DFT results

Within DFT (PBEsol), vacancy-ordered double perovskite Rb2WCl6 (Fm-3m, cubic) is found to have a volume of 26.6 Å^3/atom. In experiments on it, the volume is 27.42 Å³/atom (293 K, diffraction). Within DFT-LDA, Sn3PtSe8 (C2/m, monoclinic) is found to have a volume of 23.8 Å^3/atom. hexagonal Mg2Ni (+0.75% equibiaxial strain in (10-10)) was studied in EAM (force field), where its volume equals 19.3 Å^3/atom. Experimentally, unstrained Mg2Ni (P6222) has a volume of 17.25 Å³/atom (diffraction). Fe2Ni5 (C2/m) (+4.5% biaxial strain in the (001) plane) was studied in MEAM (force field), where its volume equals 11.8 Å^3/atom. bismuth oxyselenide (I4/mmm, tetragonal) was studied in r2SCAN meta-GGA (remark: doubtful: it includes the strain energy of another functional's geometry), where its formation energy equals -1.03 eV atom⁻¹. As measured, it has a formation enthalpy of -437.7 kJ/mol, or -0.9072 eV/atom (298 K, temperature dependence of measured decomposition pressure). Within DFT-LDA, Cr2SeTe (Pmn21) (+0.8% uniaxial strain along [100]) is found to have a density of states N(E) averaged over approximately EF ± 0.2 eV of 0.688 states/eV per atom and a largest atomic spin magnetic moment of 3.660 μ_B. CuAl2-type CrSb2 (I4/mcm) (spins alternating (110) planes) was studied in WC, where its net spin moment equals 0.00 μB/atom. Experiment gives CrSb2 (I4/mcm) a saturation moment per atom of 0.4 μB (saturation moment). Within DFT (PBEsol), ReSSe (P3m1, trigonal) (keeping the WSSe lattice) is found to have a density of states N(E) averaged over approximately EF ± 0.4 eV of 0.771 states/eV per atom, an electron spin polarization in an energy window around EF of 3.27 % and a largest atomic spin magnetic moment of 0.275 μ_B. tetragonal scheelite bismuth orthovanadate was studied in PBE+U, where its volume equals 13.2 Å^3/atom. In experiments on BiVO4 (Pbcn), the volume is 13.51 Å³/atom (diffraction). LaBiGa2O6 (P-3m1) was studied in DFT (PBE), where its volume equals 14.2 Å^3/atom. Within HSE06@PBE, zirconium orthogermanate (R-3m, rhombohedral) (under +2.4% shear between [1-100] and [0001]) is found to have a theoretical electronic band gap of 6.26 eV. Within DFT (PBEsol), Ba2BiSbO6 (R-3, rhombohedral) (+0.8% equibiaxial strain in (10-10)) is found to have a strain energy Es of -0.135 meV atom⁻¹ and a ⟨σ∥⟩ (tension positive) of 0.631 GPa.